SevenNet-l3i5 (machine-learned potential) run on Ge3Si3N8 in C2, -1% biaxial strain in the (010) plane finished: atomic volume = 11 A^3/atom
MACE-MPA-0 (machine-learned potential) run on Co3 Cu3 Ni1 Zn1 in P6̄m2 finished: elastic stiffness c44 = 45.42 GPa
PBE+U run on Ga1 Mg2 Mn1 O5 in Ima2 finished: calculated gap between occupied and unoccupied bands at the sampled k-points (may overestimate the band gap, reported as 0 below 0.1 eV) = 0.82 eV
rev-vdW-DF2 run on SnGe3Se4 in Pm, -1% uniaxial strain along [100] finished: effective mass of electrons = 0.22 m_0
PET-OMat-S (machine-learned potential) run on cubic Li₃Bi finished: VRH shear modulus G = 19.58 GPa, isotropic Young's modulus in the Voigt–Reuss–Hill (VRH) scheme = 47.41 GPa, elastic stiffness c11 = 36.48 GPa, elastic stiffness c12 = 22.71 GPa, elastic stiffness c44 = 38.12 GPa, Hill-averaged Poisson ratio = 0.210
PBE+U run on fresnoite-type Na₂VP₂O₈ finished: formation enthalpy = -2.6 eV per atom
GLLB-SC run on MgCdZn2S4 in P3m1, +3% uniaxial strain along [0001] finished: calculated direct gap Eg,dir = 3.001 eV
PET-OMAD-S (machine-learned potential) run on 4H-SnS₂ in P6₃mc (remark: doubtful: it includes the strain energy of another functional's geometry) finished: formation enthalpy = -0.4 eV per atom; vs measured: SnS2 (P-3m1): formation enthalpy -167.4 kJ/mol (298 K)
PBE run on Pb3Zr2TiO9 in Amm2 (remark: doubtful) finished: effective mass of electrons = 1.19 m_0
PET-OMat-S (machine-learned potential) run on Ir1 Ni2 Pd1 Si4 in Pm finished: bulk modulus B0 = 168 GPa
PBE run on Au2 Mo1 O6 Ti1 in P4/mmm, on the lattice of Ag2TiMoO6 finished: calculated band gap = 0.0 eV
optB88-vdW run on Ga1 P1 finished: calculated band gap = 1.3 eV; vs measured: band gap 2.26 eV (300 K)
rev-vdW-DF2 run on AlGa2N3 in Imm2, +1% biaxial strain in the (001) plane finished: calculated band gap = 2.3 eV; vs measured: AlGa2N3 (alloy, P63mc): band gap 4.09 eV (film, photoluminescence peak)
PET-OMAD-S (machine-learned potential) run on Pd1 Se1 in P4₂/m, +3% biaxial strain in the (001) plane finished: strain-induced change in total energy = 12.78 meV per atom, mean in-plane stress σ∥ (positive = tensile) = 3.357 GPa
RPBE run on TaW in R-3m (remark: doubtful: it includes the strain energy of another functional's geometry) finished: formation enthalpy = 0.4 eV per atom
rev-vdW-DF2 run on Mo4 Se1 Te7 in P3m1, -1% uniaxial strain along [1-100] finished: strain averaged over the two transverse directions = 0.210 %